Computed values

We ran PBEsol on LiNSeSr<sub>2</sub> (No. 123) and found that its softest optical mode frequency at q = 0 (negative if unstable) is 51.12 cm-1.
We ran PET-OMat-S+D3(BJ) (machine-learned potential) on I2Cl (C2) and found that its volume per atom is 37.2 Å3/atom.
We ran r2SCAN-L on Au<sub>2</sub>BaCaZn (No. 119) (remark: doubtful: it includes the strain energy of another functional's geometry) and found that its E<sub>f</sub> is -0.61 eV atom⁻¹.
We ran r²SCAN on I<sub>3</sub>PZn<sub>3</sub> (No. 6) (-1.2% axial strain in the [100] direction) and found that its softest optical mode frequency at q = 0 (negative if unstable) is 38.19 cm-1, its orientationally averaged electronic relative permittivity ε<sub>r</sub>,∞ is 5.405 and its orientationally averaged refractive index in the long-wavelength limit is 2.325.
When Ba<sub>2</sub>HgO<sub>3</sub> (No. 166) is calculated with MACE-MPA-0 (machine-learned potential), the E<sub>f</sub> is -2.02 eV atom⁻¹.
We ran PBEsol on Ta2CrFe (P4/mmm) and found that its v<sub>L</sub> (polycrystal) is 5.082 km s⁻¹, its polycrystalline transverse sound velocity is 2.498 km s⁻¹ and its θ<sub>D</sub> from elastic constants is 346.3 K.
When AlIn<sub>2</sub>Sc<sub>3</sub> (No. 123) is calculated with rMS-RPBEl, the E<sub>f</sub> is -0.47 eV atom⁻¹.
When ClNO (No. 14) (at 2 gigapascals) is calculated with rVV10, the longest N–X distance (X = first-shell neighbor) is 1.122 Å and the volumetric change is -12.35 %.
We ran r²SCAN on β-Sn and found that its ab-plane electron-phonon resistivity at 300 K is 9.380 μΩ cm, its c-axis resistivity due to electron-phonon scattering at 300 K is 15.99 μΩ cm, its electron-phonon coupling parameter is 0.787 and its electron MFP at 300 K is 8.647 nm. Measurements on it find a resistivity of 9.9 μΩ cm (tetragonal, single crystal, in the basal plane, 293 K), a resistivity of 13.3 μΩ cm (tetragonal, along c, 298 K) and an electron–phonon coupling constant of 0.72 (inversion of superconducting tunnelling spectra).
When Bi<sub>2</sub>Hf<sub>3</sub>P<sub>2</sub>Ti (No. 156) is calculated with r²SCAN, the density of states within about 0.2 eV of the Fermi energy is 0.275 states/eV per atom.
When Li<sub>2</sub>MgSnTe<sub>4</sub> (No. 82) (at 2 gigapascals) is calculated with MVS, the theoretical energy gap is 2.02 eV.
When S<sub>2</sub>Ti (No. 186) is calculated with LDA, the softest optical mode frequency at q = 0 (negative if unstable) is 28.86 cm-1.
We ran HSE06 on Y4HfZr3Sb4 (C2/m) and found that its volume per atom is 25.1 Å3/atom.
When Br<sub>2</sub>Cl<sub>4</sub>InLiNa<sub>2</sub> (No. 1) is calculated with r2SCAN0, the theoretical energy gap is 5.72 eV.
We ran PET-OMAD-S (machine-learned potential) on Ge<sub>3</sub>Li<sub>3</sub>Lu<sub>2</sub>Pt<sub>3</sub>Sc (No. 44) (remark: without LO-TO splitting) and found that its ω<sub>max</sub>(Γ) is 380 cm-1.
We ran HSE06 on CuIO<sub>6</sub>Sr (No. 149) (+1.5% axial strain in the [1-100] direction) (remark: doubtful: two programs disagree under PBEsol) and found that its c-axis length is 5.388 Å, its mean NN distance is 1.957 Å, its minimum first-shell distance around Sr is 2.532 Å and its average transverse strain is -0.483 %.